r2SCAN+rVV10 gives YTe2 (space group No. 129) a volume of 28.9 Å3/atom.
r²SCAN predicts that IrAg (space group No. 10) has a volume of 15.6 Å3/atom.
r²SCAN gives Ba2Sr3O5 (space group R-3m) a ΔEf of -2.88 eV/atom.
HSE gives MgCd2Te3 (space group No. 36) a computed direct gap Eg^dir of 2.13 eV, a crystallographic density Dx of 5.03 g/cm^3 and a decomposition energy (negative if stable) of 4 meV per atom.
r2SCAN+rVV10 gives CuAuGeSe3 (space group No. 43) a volume of 22.6 Å3/atom.
r2SCAN+U predicts that Cu3Os4O12 (space group No. 204) has a magnetic moment of 0.00 Bohr magnetons per atom.
r²SCAN gives MoB (molybdenum monoboride) (space group No. 187) a volume of 11.3 Å3/atom. In experiments on MoB (I41/amd), the volume is 10.23 Å³/atom (diffraction).
r²SCAN predicts that Sr2Y2O5 (space group No. 63) has a magnetic moment of 0.00 Bohr magnetons per atom.
the learned potential PET-MAD, at its own relaxed structure and not DFT's gives Ge2NbO6 (space group R3c) a V0 (MLIP-relaxed structure) of 15.59 Å3/atom, a MLIP formation energy (MLIP-relaxed structures) of -2.087 eV/atom and a machine-learned force field energy above the hull of competing phases at MLFF-optimised geometries of 94 meV per atom.
r²SCAN gives ScRh3O6 (space group No. 13) (no spin) a ΔEf of -1.62 eV/atom.
r²SCAN predicts that Ta12B2N5 (space group No. 8) has a volume of 12.9 Å3/atom.
r²SCAN gives Sc2Ir2B (space group No. 127) a volume of 14.9 Å3/atom.